Formula; Space group; System; Theory; Remark; Result; measured
Ca5Au4Ge; P4/mmm; (110) surface, 7.5 Å film; HSE06 hybrid DFT; doubtful: it includes the strain energy of another functional's geometry; surface energy γ 0.62 J/m2; -
GeSiCSn; Pm; neutral Ge vacancy (next to 1 Si and 3 Sn), 32-atom cell; r²SCAN+SOC; -; DOS within ~0.4 eV of EF 0.130 states/eV per atom; -
NbMo5Pt2; P-4m2; -; RPA@r²SCAN; -; enthalpy of mixing ΔH_mix from the Pm-3n end members Mo3Pt and Nb3Pt -4.738 meV/atom; -
Ga2SeS; -; I-on-Se substitution (ISe) in a sheet, sublattice concentration 1/8; r2SCAN meta-GGA; -; substitution energy 1.90 eV; -
GdRu2B2; Fddd; (001) surface, 7.3 Å film; PET-OMat-S (machine-learned potential); -; surface energy γ 2.62 J/m2; -
LiSn3BiTe5; R3m; (11-20) surface, 8.8 Å film; rev-vdW-DF2; -; E_vac − E_VBM 4.75 eV; -
Zr6Ga2P; P-62m; -; GGA-PBEsol; -; bulk modulus K 127 GPa; -
(100) tetragonal Mg2AuGaSe4 surface; I-42m, #121; 14.8 Å thick film; r2SCAN meta-GGA; -; E_vac − E_VBM 6.23 eV; -
tetragonal PtNiSi; P4/nmm, #129; -; MACE-MPA-0 (machine-learned potential); -; min. optical phonon freq. at Γ (imag. as negative) 87.67 cm-1; -
In4Sn2GaBi; P-4m2; -; GGA-PBEsol; doubtful: the cell and its end members may not have kept one structure; enthalpy of mixing ΔH_mix from the P4/mmm end members In6GaBi and Sn6GaBi 6.096 meV/atom; -
FeSi2; P4/mmm; (101) surface, 7.1 Å film; GGA-PBEsol; -; WF 4.61 eV; FeSi2 (Cmce): work function 4.7 eV (film, ultraviolet photoelectron spectroscopy)
Sn5SSe4; C2/m; (100) surface, 18.1 Å film; DFT-LDA; doubtful: the cells may differ in a second way, such as a distortion that only some of them made, so their differences needn't come from the stated change; WF 4.62 eV; -
UIr2Ge2; P4/nmm; -; HSE06 hybrid DFT; not the ground state; calculated energy band gap 0.00 eV; -
(010) monoclinic Zr2FeSi2 surface; C2/m, #12; 3.9 Å thick film; PBEsol+DMFT; -; "largest lasting magnetic moment of any d shell in the paramagnetic regime 0.474 μ_B; largest instantaneous d-shell magnetic moment 1.829 μ_B; quasiparticle mass enhancement factor m*/mb 1.184"; -
TaIr; Pmma; (100) surface, 13.7 Å film; GGA-PBEsol; -; surface energy γ 2.59 J/m2; -
tetragonal Mg2AuAg; P4/mmm, #123; neutral Au monovacancy (VAu), 32-atom supercell, elemental reference states; HSE06 hybrid DFT; doubtful: it includes the strain energy of another functional's geometry; E_form 1.31 eV; -
rhombohedral Cr3PdN; R-3m, #166; -; GGA-PBEsol; "not the ground state; doubtful"; "a 5.353 Å; lattice parameter c 6.561 Å"; -
monoclinic ScIn4N5; Cm, #8; -; GGA-PBEsol; -; average volume per atom 15.2 Å3/atom; -
(101) tetragonal CaZn4Al2 surface; I4/mmm, #139; 4.1 Å thick film; vdW-DF3-opt2; -; DOS within ~0.2 eV of EF 0.554 states/eV per atom; -
monoclinic YSeO3F; P21/c, #14; -; r²SCAN+rVV10; -; ΔEf -2.65 eV/atom; -
triclinic WMo3S3Se5; P1, #1; neutral Se antisite on the S site (SeS) (site 3 of 3), 24-atom simulation cell; rVV10; -; "calculated maximum bandgap in the neighbourhood of the Fermi energy 0.805 eV; calculated HOMO-LUMO energy gap ΔEHL 0.805 eV"; -
trigonal Ba2Ag6In; P-3m1, #164; -; MACE-MPA-0 (machine-learned potential); without LO-TO splitting; maximum zone-center phonon frequency (no LO-TO splitting) 115 cm-1; -
orthorhombic Fe2ZrO5; Cmcm, #63; neutral O monovacancy (VO) (next to 2 Fe and 2 Zr), 48-atom simulation cell; HSE06 hybrid DFT; -; "total spin magnetic moment of the cell 0.000 μ_B; maximum local spin moment 4.125 μ_B"; -
orthorhombic Mo2CoIr2Si4; Imm2, #44; -; r2SCAN meta-GGA; -; "volumetric mass density 9.015 g/cc; average nearest-neighbor distance 2.394 Å; a 4.035 Å; b lattice parameter 11.91 Å; lattice parameter c 5.731 Å; average distance from Co to its 8 nearest neighbors 2.385 Å"; -
Li2MnSiO4; Pmn21; -; PBEsol+DMFT; -; "largest lasting magnetic moment of any d shell in the paramagnetic regime 4.838 μ_B; largest instantaneous d-shell magnetic moment 4.854 μ_B"; -
tetragonal TaNi2Al3; P4/mmm, #123; neutral native Al interstitial (Al_i), 24-atom simulation cell; GGA-PBEsol; doubtful: a label or description may not fit the structure that was computed; DOS within ~0.4 eV of EF 0.323 states/eV per atom; -
MgScZr2; Pmm2; (110) surface, 7.7 Å film; GGA-PBEsol; -; surface energy γ 1.43 J/m2; -
SrCu2SiS4; I-42m; (100) surface, 6.1 Å film; SG4; -; electron affinity (EA) 3.24 eV; -
W4Ni3; Cm; (010) surface, 6.6 Å film; r2SCAN meta-GGA; doubtful: the cell's symmetry or starting geometry may have kept it from a lower structure; WF 4.31 eV; -
Sr2MgBi2; Cmc21; (110) surface, 4.7 Å film; r²SCAN+D3(BJ)-ATM; -; electron affinity (EA) 2.55 eV; -
(100) orthorhombic KH2N surface; P21212, #18; 9.2 Å thick film; HSE12s; -; E_vac − E_VBM 4.21 eV; -
monoclinic Ta2Ti4SnPb; C2, #5; -; r2SCAN meta-GGA; -; "average distance from Ti to its 14 nearest neighbors 3.074 Å; average distance from Ta to its 14 nearest neighbors 3.060 Å"; -